Calculated properties

At the r²SCAN level, CrNbF6 (No. 123) shows a crystallographic density Dx of 3.221 g/cm^3, an average nearest-neighbor distance of 1.972 Å, a cell length a of 5.797 Å, a c-axis length of 3.971 Å and an average distance from the Cr site to its 6 nearest neighbors of 2.085 Å. According to rev-vdW-DF2, H2MgF4 (No. 12) has a crystallographic density Dx of 2.650 g/cm^3, an average nearest-neighbor distance of 1.263 Å, a cell length a of 9.920 Å, a b lattice parameter of 4.079 Å, a c-axis length of 3.321 Å and a conventional unit cell angle β of 107.4 °. At the HSE level, AlZnAgSe3 (No. 8) (Cm ordering, 57% unlike pairs) shows a crystallographic density Dx of 4.964 g/cm^3, an average nearest-neighbor distance of 2.426 Å, a cell length a of 7.157 Å, a b lattice parameter of 12.25 Å, a c-axis length of 7.168 Å and a conventional unit cell angle β of 111.5 °. At the r²SCAN level, Rh7Au (No. 225) (ε_[110] = +1.2%, uniaxial) shows a crystallographic density Dx of 13.37 g/cm^3, an average nearest-neighbor distance of 2.712 Å, a minimum first-shell coordination distance d_min of Rh of 2.712 Å, a longest Rh bond length in the first coordination shell of 2.749 Å and an average lateral strain of -0.343 %. According to r²SCAN, TaO2 (No. 88) has a crystallographic density Dx of 10.07 g/cm^3, an average nearest-neighbor distance of 1.972 Å, a cell length a of 13.75 Å, a c-axis length of 5.946 Å and an average distance from the Ta site to its 6 nearest neighbors of 2.059 Å. When TaO2 (I41/a) is measured, a = 13.32, c = 6.12 Å (diffraction). When TaO2 (tetragonal, P42/mnm) is measured, the density is 10 g/cm³ (298 K). According to r²SCAN, Hg6PbZnSe8 (No. 6) has a crystallographic density Dx of 7.365 g/cm^3, an average nearest-neighbor distance of 2.616 Å, a cell length a of 7.141 Å, a b lattice parameter of 8.798 Å, a c-axis length of 7.565 Å and a conventional unit cell angle β of 90.37 °. According to r²SCAN, ZnGaMn4 (No. 65) has a crystallographic density Dx of 8.611 g/cm^3, an average nearest-neighbor distance of 2.388 Å, a cell length a of 3.929 Å, a c-axis length of 3.930 Å and an average distance from the Zn site to its 14 nearest neighbors of 2.647 Å. At the HSE level, ordered Rb2.5Li0.5Sb0.5As0.5 (No. 160) shows a crystallographic density Dx of 3.298 g/cm^3, an average nearest-neighbor distance of 3.247 Å, a cell length a of 6.133 Å, a c-axis length of 29.26 Å and an average distance from the Rb site to its first coordination shell of 3.943 Å. According to r²SCAN, TaCu5 (Cmmm) has a crystallographic density Dx of 10.85 g/cm^3, an average nearest-neighbor distance of 2.508 Å, a cell length a of 3.947 Å, a b lattice parameter of 11.06 Å, a c-axis length of 3.496 Å and an average distance from the Cu site to its 12 nearest neighbors of 2.622 Å. At the r²SCAN level, HfZr2NbO8 (I4/mmm) shows a crystallographic density Dx of 7.501 g/cm^3, an average nearest-neighbor distance of 2.178 Å, a cell length a of 5.051 Å, a c-axis length of 10.10 Å and an average distance from the Nb site to its 8 nearest neighbors of 2.174 Å. At the GGA-PBEsol level, Rb2O (Pnma) shows a crystallographic density Dx of 4.405 g/cm^3, an average nearest-neighbor distance of 2.738 Å, a cell length a of 7.060 Å, a b lattice parameter of 4.598 Å, a c-axis length of 8.683 Å and an average distance from the Rb site to its first coordination shell of 2.866 Å. In the lab, Rb2O (Fm-3m) shows a density of 4 g/cm³. According to r²SCAN, Sn2Co3Sb (No. 123) has a crystallographic density Dx of 9.299 g/cm^3, an average nearest-neighbor distance of 2.743 Å, a cell length a of 3.175 Å, a c-axis length of 9.492 Å and an average distance from the Co site to its 12 nearest neighbors of 2.887 Å. At the GGA-PBEsol level, YMgNaI6 (No. 149) shows a crystallographic density Dx of 4.375 g/cm^3, an average nearest-neighbor distance of 2.955 Å, a cell length a of 7.473 Å, a c-axis length of 7.044 Å and an average distance from the Y site to its 6 nearest neighbors of 2.998 Å. According to GGA-PBEsol, L12 Pd3La has a crystallographic density Dx of 10.63 g/cm^3, an average nearest-neighbor distance of 2.935 Å, a cell length a of 4.151 Å and an average distance from the La site to its 12 nearest neighbors of 2.935 Å. Experimentally, it has a = 4.234 Å (diffraction). According to r²SCAN, Ir6CrTa (No. 123) has a crystallographic density Dx of 19.95 g/cm^3, an average nearest-neighbor distance of 2.706 Å, a cell length a of 5.469 Å, a c-axis length of 3.857 Å and an average distance from the Ta site to its 12 nearest neighbors of 2.749 Å. At the r²SCAN level, Mo4Au3O12 (Im-3) (+1% biaxial strain in the (001) plane) shows a crystallographic density Dx of 8.430 g/cm^3, an average nearest-neighbor distance of 2.024 Å, a minimum first-shell coordination distance d_min of Au of 2.314 Å, a longest Au bond length in the first coordination shell of 2.329 Å and an out-of-plane strain ε⊥ for the (001) orientation of -0.529 %. At the r²SCAN level, H4CoNBr3 (No. 173) shows a crystallographic density Dx of 3.513 g/cm^3, an average nearest-neighbor distance of 1.667 Å, a cell length a of 7.417 Å, a c-axis length of 6.283 Å and an average distance from the Co site to its 6 nearest neighbors of 2.596 Å. According to r²SCAN, Nb3SnC (Cmcm) has a crystallographic density Dx of 8.337 g/cm^3, an average nearest-neighbor distance of 2.331 Å, a cell length a of 3.307 Å, a b lattice parameter of 11.44 Å, a c-axis length of 8.623 Å and an average distance from the Sn site to its 8 nearest neighbors of 2.888 Å. At the r²SCAN level, Sn2MnMgO6 (No. 146) shows a crystallographic density Dx of 5.885 g/cm^3, an average nearest-neighbor distance of 2.049 Å, a cell length a of 5.320 Å, a c-axis length of 14.25 Å and an average distance from the Mn site to its 6 nearest neighbors of 2.219 Å. At the r²SCAN level, TaW4CrN6 (P-6m2) shows a crystallographic density Dx of 14.15 g/cm^3, an average nearest-neighbor distance of 2.171 Å, a cell length a of 2.889 Å, a c-axis length of 17.08 Å and an average distance from the Cr site to its 6 nearest neighbors of 2.233 Å. According to r²SCAN, M-type TaYO4 has a crystallographic density Dx of 7.513 g/cm^3, an average nearest-neighbor distance of 1.965 Å, a cell length a of 6.997 Å, a b lattice parameter of 10.97 Å, a c-axis length of 5.067 Å and a conventional unit cell angle β of 130.6 °. In the lab, it shows b = 10.922 Å (powder X-ray diffraction, on the paper's own axes). In the lab, TaYO4 (phase not stated) shows a density of 7.5 g/cm³ (Nb-activated phosphor). At the GGA-PBEsol level, BiIn2Se (No. 166) shows a crystallographic density Dx of 7.933 g/cm^3 and an average nearest-neighbor distance of 2.970 Å. According to HSE06+D3, C7H5As (Pc) has a crystallographic density Dx of 1.615 g/cm^3, an average nearest-neighbor distance of 1.172 Å, a cell length a of 4.089 Å, a b lattice parameter of 5.777 Å, a c-axis length of 14.38 Å and a conventional unit cell angle β of 96.64 °. At the r²SCAN level, In2Pd2Au (No. 107) shows a crystallographic density Dx of 11.45 g/cm^3, an average nearest-neighbor distance of 2.703 Å, a cell length a of 3.619 Å, a c-axis length of 14.16 Å and an average distance from the Pd site to its 9 nearest neighbors of 2.864 Å. At the r²SCAN level, Pd2LuSb (No. 225) shows a crystallographic density Dx of 11.28 g/cm^3, an average nearest-neighbor distance of 2.899 Å, a cell length a of 6.694 Å and an average distance from the Lu site to its 8 nearest neighbors of 2.899 Å. Measurements on Pd2LuSb (Fm-3m) find a = 6.626 Å (polycrystal, powder X-ray diffraction). At the r²SCAN level, Cd2Ag2La (No. 139) shows a crystallographic density Dx of 7.949 g/cm^3, an average nearest-neighbor distance of 2.910 Å, a cell length a of 4.442 Å, a c-axis length of 12.27 Å and an average distance from the Cd site to its 5 nearest neighbors of 2.782 Å. According to rev-vdW-DF2, W3Se4Te2 (Cm) (at 4.5 GPa) has a crystallographic density Dx of 10.07 g/cm^3, an average nearest-neighbor distance of 2.556 Å and an average distance from the W site to its 6 nearest neighbors of 2.636 Å. According to r²SCAN, Fe4NbV (No. 216) has a crystallographic density Dx of 7.761 g/cm^3, an average nearest-neighbor distance of 2.535 Å, a cell length a of 6.799 Å and an average distance from the Nb site to its 16 nearest neighbors of 2.851 Å. At the GGA-PBEsol level, ordered HgS0.75Se0.25 (No. 156) shows a crystallographic density Dx of 7.695 g/cm^3, an average nearest-neighbor distance of 2.564 Å, a cell length a of 4.207 Å, a c-axis length of 13.76 Å and an average distance from the Hg site to its 4 nearest neighbors of 2.579 Å. According to r²SCAN, AuNi9Sb2 (No. 123) has a crystallographic density Dx of 10.74 g/cm^3, an average nearest-neighbor distance of 2.577 Å, a cell length a of 3.680 Å, a c-axis length of 11.06 Å and an average distance from the Sb site to its 12 nearest neighbors of 2.604 Å. According to HSE, ordered Cs0.5K1.5S (No. 122) has a crystallographic density Dx of 2.339 g/cm^3, an average nearest-neighbor distance of 3.247 Å, a cell length a of 7.648 Å and a c-axis length of 15.26 Å. According to r²SCAN, ordered Y2GeSe0.5S0.5 (No. 160) has a crystallographic density Dx of 5.098 g/cm^3, an average nearest-neighbor distance of 2.875 Å, a cell length a of 4.047 Å, a c-axis length of 84.30 Å and an average distance from the Ge site to its 6 nearest neighbors of 2.847 Å.